First-principles data

QSGW gives MgSc2SnO6 (R3) a theoretical E$_{g}$ (direct) of 6.943 eV.
GW (G0W0 from r²SCAN) gives Cd$_{6}$S$_{5}$Te (#146) (-0.5% [1$\bar{1}$00] uniaxial strain) a theoretical E$_{g}$ (direct) of 1.877 eV.
HSE06@PBE gives CuPt-ordered GaP$_{0.5}$As$_{0.5}$ (2 GPa) a theoretical E$_{g}$ (direct) of 1.929 eV. Experiment gives GaP0.5As0.5 (alloy, F-43m) a smallest direct gap of 2.04 eV (polycrystal, 1e+17 carriers per cm³, 300 K, electroreflectance).
HSE predicts that ZnInSnN$_{3}$ (#9) has a theoretical E$_{g}$ (direct) of 1.121 eV and a hole effective mass (harmonic mean over directions) of 0.340 m_e.
r²SCAN+D3(BJ) gives HfSe3 (P21/m) a theoretical E$_{g}$ (direct) of 0.833 eV.
HSE gives scheelite-type CaMoO4 (I41/a) (+0.8% biaxial strain in the (100) plane) a theoretical E$_{g}$ (direct) of 5.040 eV, a hole effective mass (harmonic mean over directions) of 2.143 m_e, a strain energy per atom of 0.526 meV per atom and a mean biaxial stress (tension positive) of 1.081 GPa. In experiments on unstrained CaMoO4 (tetragonal scheelite, I41/a), the band gap is 3.79 eV (powder, UV-vis diffuse reflectance).
HSE predicts that B$_{7}$N$_{4}$P$_{3}$ (#119) (ε = +3% along [100], all other strain components zero) has a theoretical E$_{g}$ (direct) of 1.430 eV, a strain energy per atom of 12.35 meV per atom and a uniaxial stress (tension positive) of 16.25 GPa.
GW (G0W0 from r²SCAN) gives C$_{2}$N$_{2}$S$_{3}$ (#62) a theoretical E$_{g}$ (direct) of 4.958 eV.
HSE gives BAl2P2As (P3m1) a theoretical E$_{g}$ (direct) of 1.772 eV and a hole effective mass (harmonic mean over directions) of 0.339 m_e.
HSE predicts that In4Ga3P3As4 (R3m) (at 1.5 GPa) has a theoretical E$_{g}$ (direct) of 0.873 eV.
HSE predicts that SnGeSeTe (Pm) (+3% biaxial strain in the (001) plane) has a theoretical E$_{g}$ (direct) of 1.183 eV.
evGW0@r²SCAN predicts that S (sulphur) (#58) (biaxially strained by +2.4% in the (010) plane) has a theoretical E$_{g}$ (direct) of 4.092 eV.